Ni3MgLi4O8 (space group #166)
functional: r2SCANh
volume: 8 Å³ per atom

TiCuLi3S4 (space group #186)
functional: r2SCAN+D4
volume: 18 Å³ per atom

Fe2BaSb2 (space group #139)
functional: r2SCAN+rVV10
largest atomic moment: 3.02 μB
magnetisation: 0.00 T
size of the spin polarisation at Fermi level: 0.0 %
lead of parallel spins over the best other order: -216.9 meV per magnetic atom

ZnPb2TeO6 (space group #148)
functional: r²SCAN
volume: 13 Å³ per atom

TcLi3O4 (space group #65)
functional: r²SCAN
energy of formation: -2.0 eV per atom

LuF3 (space group #148)
functional: HSE06+D3
volume: 17 Å³ per atom

HgBaO2 (space group #194)
functional: HSE06
calculated band gap: 3.9 eV

Ti2Eu2O7 (space group #12)
functional: the free ion's multiplets
free f ion's effective moment at 300 K: 3.1 μB

Ca3As2 (space group #164)
functional: DD-r2SCANH with spin-orbit coupling
calculated band gap: 2.1 eV

Au2KAs4 (space group #70), no spin
functional: r²SCAN
energy of formation: -0.2 eV per atom

AuPH (space group #15)
functional: HSE06
calculated least direct gap: 4.11 eV

AgBaF4 (space group #36)
functional: r²SCAN
volume: 17 Å³ per atom

Ga2Cu5Y12 (space group #44)
functional: r²SCAN
energy of formation: -0.3 eV per atom

OsCoBa2O6 (space group #12)
functional: r²SCAN
volume: 13 Å³ per atom

Mg2Lu2Cs3Cl13 (space group #5)
functional: r2SCAN+rVV10
volume: 29 Å³ per atom

CdSiP2 chalcopyrite
functional: r²SCAN
electronic permittivity by r2SCAN: 9.61

CsNaCoI4 (space group Pnma)
functional: r2SCAN+rVV10
net moment: 0.0 μB per atom

SnPb2C12ClF5 (space group #1), no spin
functional: r2SCAN+rVV10
volume: 13 Å³ per atom

NdLiSeS (space group #160)
functional: r²SCAN
bulk modulus: 43 GPa

Mo3K2Se3 (space group #187)
functional: r²SCAN
volume: 25 Å³ per atom

Pt2NiB2 (space group #194)
functional: r²SCAN
shear modulus: 78 GPa
Young's modulus: 210 GPa

LiScZrO4 (space group Pmc21)
functional: r²SCAN
net moment: 0.0 μB per atom

Zr2Sc3Na3Se10 (space group #12)
functional: r2SCAN+rVV10
energy of formation: -1.7 eV per atom

CoNiAg2F6 (space group #14)
functional: PBE
net moment: 0.0 μB per atom

CuNi3O4 (space group I4/mmm)
functional: r²SCAN
calculated band gap: 0.1 eV

ThMn2 (space group Fd-3m)
functional: r²SCAN
density: 9.21 g/cm³
energy above competing phases: -6 meV/atom
cohesive energy: 4.16 eV/atom
states at Fermi level: 0.66 per eV per atom

Co8Mn4Sb3As (space group #221)
functional: r²SCAN
energy of formation: -0.2 eV per atom

SnLi2 (space group #164)
functional: r²SCAN
energy of formation: -0.4 eV per atom

TaS2 (space group #166)
functional: r2SCAN+D3
net moment: 0.2 μB per atom

SnPtLa (space group #36)
functional: r²SCAN
calculated band gap: 0.0 eV

AgRbTe (space group #194)
functional: PBE
energy of formation: -0.7 eV per atom

hexagonal Laves phase Fe2Ti, no spin
functional: r²SCAN
volume: 12 Å³ per atom
lab value: Fe2Ti (P63/mmc): volume 12.89 Å³/atom (diffraction)